Computed values

rigid-ion Morse (force field) predicts that alpha-cristobalite SiO2 in P41212 has a V/N of 13.3 Å^3/atom. In experiments on SiO2 (P41212), the volume is 14.11 Å³/atom (10 K, diffraction).
r2SCAN-L predicts that Cd2MgS2Se in Imm2, No. 44 (3 GPa) has a V/N of 24.4 Å^3/atom.
LDA gives AlRuTaTi in Pmmm, No. 47 (remark: doubtful: it relaxed to a cell whose proportions differ from the given one's by over 8%) a V/N of 14.8 Å^3/atom.
r2SCAN+SOC gives In3SbSe2 in Immm (at 0.5 GPa) a V/N of 25.9 Å^3/atom.
B3PW91 gives BaSiN2 in I-42d, No. 122 a V/N of 14.4 Å^3/atom. Experiment gives BaSiN2 (Cmce) a volume of 15.09 Å³/atom (150 K, diffraction).
CHGNet 0.3.0 (machine-learned potential) gives molybdenum mononitride in R3m, No. 160 a V/N of 10.2 Å^3/atom. In experiments on MoN (P63mc), the volume is 10.01 Å³/atom (diffraction).
HSE06 gives Sc2BiLaO6 in R3, No. 146 a V/N of 13.5 Å^3/atom.
SevenNet-0 (machine-learned potential) gives Cd2AsI in I-42d, No. 122 (2 GPa) a V/N of 33.5 Å^3/atom.
PBEsol gives Al3W3NbTa2Ti3 in Imm2, No. 44 a V/N of 16.1 Å^3/atom.
SCAN gives rock-salt SrSe in Fm-3m a V/N of 30.8 Å^3/atom. In experiments on it, the volume is 30.23 Å³/atom (diffraction).
r2SCAN gives rhombohedral potassium niobate (+1.5% strain applied along the [1-100] axis) a V/N of 13.1 Å^3/atom. Experiment gives unstrained KNbO3 (P4mm) a volume of 12.98 Å³/atom (diffraction).
HSEsol gives Ga3AsSb2 in Pmm2, No. 25 a V/N of 26.0 Å^3/atom.